Nb5Cu [Cmmm] by SG4 -> density of states within about 0.2 eV of the Fermi energy 1.056 states/eV per atom
ZrWS2Te2 [P3m1] by DFT-LDA -> density of states within about 0.2 eV of the Fermi energy 0.414 states/eV per atom
TiNbWAg [Pmmm] by r2SCAN meta-GGA -> density of states within about 0.2 eV of the Fermi energy 0.865 states/eV per atom, Fermi velocity averaged over the Fermi surface 3.652 10⁵ m/s, polarization-averaged intraband plasma energy 4.843 eV, mean ρ0 × λ over crystal directions 9.453 10⁻¹⁶ Ω m²
RuNi [P-3m1] by r2SCAN meta-GGA -> density of states within about 0.2 eV of the Fermi energy 1.330 states/eV per atom, Fermi velocity averaged over the Fermi surface 2.910 10⁵ m/s, polarization-averaged intraband plasma energy 6.005 eV, Drude ħω_p (ab-plane component) 5.931 eV, intraband plasma energy for polarisation parallel to the c axis 6.151 eV, mean ρ0 × λ over crystal directions 5.662 10⁻¹⁶ Ω m²
LaCu3Al2 [P6/mmm] by HSE12s+SOC (remark: doubtful) -> density of states within about 0.2 eV of the Fermi energy 0.482 states/eV per atom
Hf2Nb2VN5 [P3m1] by r2SCAN meta-GGA -> density of states within about 0.2 eV of the Fermi energy 0.349 states/eV per atom
CTi2 [P-3m1] by HSE06 hybrid DFT -> density of states within about 0.2 eV of the Fermi energy 0.427 states/eV per atom, Fermi velocity averaged over the Fermi surface 3.956 10⁵ m/s
Y2Ni2Sn [Immm] by DFT (PBEsol) -> density of states within about 0.2 eV of the Fermi energy 0.739 states/eV per atom
Ba2MgCu [R3m] by DFT (PBEsol) -> density of states within about 0.2 eV of the Fermi energy 0.886 states/eV per atom, Fermi velocity averaged over the Fermi surface 3.469 10⁵ m/s, Hill-averaged shear modulus GH 4.12 GPa, Young's modulus E in the Hill approximation 11.23 GPa, elastic stiffness constant C11 23.94 GPa, elastic stiffness constant C12 18.34 GPa
PdCu4Sb [F-43m], at 12 GPa by r2SCAN meta-GGA -> density of states within about 0.2 eV of the Fermi energy 0.362 states/eV per atom
MnTlSn [I4mm] by r2SCAN meta-GGA (remark: doubtful: it relaxed to a cell whose proportions differ from the given one's by over 8%) -> density of states within about 0.2 eV of the Fermi energy 0.602 states/eV per atom, Fermi velocity averaged over the Fermi surface 6.446 10⁵ m/s, degree of spin polarisation around EF -12.28 %, elastic stiffness constant C11 57.09 GPa, elastic stiffness constant C12 26.16 GPa, elastic stiffness constant C13 26.14 GPa
ordered SrAuGe0.5Si0.5 [P4mm] by HSE06 hybrid DFT -> density of states within about 0.2 eV of the Fermi energy 0.465 states/eV per atom
Hf3Zn2In [P4/mmm], uniaxial strain ∥ [001]: +1%, transverse dimensions constant by r2SCAN meta-GGA -> density of states within about 0.2 eV of the Fermi energy 0.721 states/eV per atom, ΔE vs. the undeformed cell 0.746 meV atom⁻¹, applied uniaxial stress (σ > 0 for tension) 1.488 GPa
ThCr2Si2-type LaCo2Si2 by BEEF-vdW -> density of states within about 0.2 eV of the Fermi energy 0.849 states/eV per atom
rock-salt tantalum carbide, ε_[111] = -1.5%, uniaxial by HSE06 hybrid DFT -> density of states within about 0.2 eV of the Fermi energy 0.256 states/eV per atom, Fermi velocity averaged over the Fermi surface 11.64 10⁵ m/s, ΔE vs. the undeformed cell 3.944 meV atom⁻¹, applied uniaxial stress (σ > 0 for tension) -7.768 GPa
Ti3Cu4 [I4/mmm], +2% biaxial strain in the (001) plane, other dimensions held by HSE06 hybrid DFT -> density of states within about 0.2 eV of the Fermi energy 0.318 states/eV per atom, degree of spin polarisation around EF -4.55 %, maximum spin magnetic moment on a single atom 0.584 μ_B, ΔE vs. the undeformed cell 10.58 meV atom⁻¹, mean in-plane stress (negative in compression) 5.717 GPa; vs experiment: unstrained Ti3Cu4 (I4/mmm): ordered moment 0.17 μB (single crystal, for Ti, 5 K, single-crystal neutron diffraction)
Mn3Pt [Pm-3m], (110) biaxial strain, ε = +1% by r2SCAN meta-GGA -> density of states within about 0.2 eV of the Fermi energy 0.746 states/eV per atom, Fermi velocity averaged over the Fermi surface 3.583 10⁵ m/s, degree of spin polarisation around EF -34.86 %, maximum spin magnetic moment on a single atom 3.623 μ_B; vs experiment: Mn3Pt (Pm-3m): ordered moment 3 μB (for Mn, give or take 0.3, at 77 K, by neutron diffraction, on a powder)
YScC [P2/m], ε_[010] = +2.4%, uniaxial by MVS -> density of states within about 0.2 eV of the Fermi energy 0.603 states/eV per atom
Sr3Zn [P4/mmm] by DFT-LDA -> density of states within about 0.2 eV of the Fermi energy 0.938 states/eV per atom, Fermi velocity averaged over the Fermi surface 3.412 10⁵ m/s
LiBaN [P4_2/mmc], keeping the LiSrN lattice by r2SCAN meta-GGA -> density of states within about 0.2 eV of the Fermi energy 0.066 states/eV per atom
MgMoAu2 [P4/mmm], keeping the MgMoIr2 lattice by TM -> density of states within about 0.2 eV of the Fermi energy 0.419 states/eV per atom, Fermi velocity averaged over the Fermi surface 5.692 10⁵ m/s
Zr2PtPdSi2 [P-6m2] by DFT-LDA -> density of states within about 0.2 eV of the Fermi energy 0.768 states/eV per atom
Ta2NbB4 [Immm] by HISS -> density of states within about 0.2 eV of the Fermi energy 0.221 states/eV per atom
Ag3BiSe4 [P-43m] by AM05 -> density of states within about 0.2 eV of the Fermi energy 0.688 states/eV per atom, Hill-averaged shear modulus GH 6.56 GPa, Young's modulus E in the Hill approximation 18.84 GPa, elastic stiffness constant C11 54.11 GPa, elastic stiffness constant C12 47.54 GPa, elastic stiffness constant C44 10.38 GPa